Calculated properties

When Sc5Sb4S (#87) is calculated with r2SCAN, the mean atomic volume is 23.9 Å³ per atom.
We ran HSE06 on La2NHCl2 (#72) and found that its mean atomic volume is 20.0 Å³ per atom.
We ran HSE06 on Er2CI2 (#164) and found that its mean atomic volume is 28.5 Å³ per atom.
We ran r2SCAN+rVV10 on Y2SnI2 (#166) and found that its mean atomic volume is 35.0 Å³ per atom.
When rock salt ZrB (#225) (NSP calculation) is calculated with r2SCAN, the mean atomic volume is 14.8 Å³ per atom.
We ran LDA on HfZr2C3 (#164) and found that its mean atomic volume is 12.3 Å³ per atom.
When NaNb6Te8 (#147) is calculated with r2SCAN+rVV10, the mean atomic volume is 24.3 Å³ per atom.
We ran r2SCAN on CePtGe2 (#71) and found that its mean atomic volume is 20.3 Å³ per atom.
When B20 CoGe (NSP calculation) is calculated with r2SCAN, the mean atomic volume is 12.0 Å³ per atom.
When CoSnF6 (R-3) is measured, the volume is 13.65 Å³/atom (diffraction). When CoSnF6 (#148) is calculated with r2SCAN+U, the mean atomic volume is 13.4 Å³ per atom.
When Y2PtGa (P21/m) is calculated with r2SCAN, the mean atomic volume is 22.9 Å³ per atom.
We ran r2SCAN+rVV10 on NiCd2In (#194) and found that its mean atomic volume is 18.4 Å³ per atom.
We ran r2SCAN+rVV10 on TlPb2Se3 (#71) and found that its mean atomic volume is 28.3 Å³ per atom.
When Y2Mg3In3 (#47) is calculated with r2SCAN+rVV10, the mean atomic volume is 23.9 Å³ per atom.
We ran r2SCANh on HoAg8Al7O16 (P-3m1) and found that its mean atomic volume is 11.6 Å³ per atom.
We ran r2SCAN+rVV10 on Ca4LaTe5 (R-3m) and found that its mean atomic volume is 32.2 Å³ per atom.
When CsAgZrTe3 (#63) is calculated with r2SCAN+rVV10, the mean atomic volume is 33.1 Å³ per atom.
We ran r2SCAN on Y4CO3 (#13) and found that its mean atomic volume is 14.5 Å³ per atom.
When Ba4Cu (#164) is calculated with vdW-DF3-opt2, the mean atomic volume is 49.1 Å³ per atom.
We ran r2SCAN on α-ThSi2-type LaGe2 (I41/amd) and found that its mean atomic volume is 24.1 Å³ per atom.
As measured, W10O29 (P2/m) has a volume of 13.67 Å³/atom (diffraction). We ran r2SCAN+U on W10O29 (P2/m) and found that its mean atomic volume is 13.8 Å³ per atom.
When KInBr3 (#147) is calculated with r2SCAN+rVV10, the mean atomic volume is 33.4 Å³ per atom.
When Lu5In4 (#193) is calculated with r2SCAN+rVV10, the mean atomic volume is 25.1 Å³ per atom.
When Sc3B4 (#166) is calculated with r2SCAN+rVV10, the mean atomic volume is 12.1 Å³ per atom.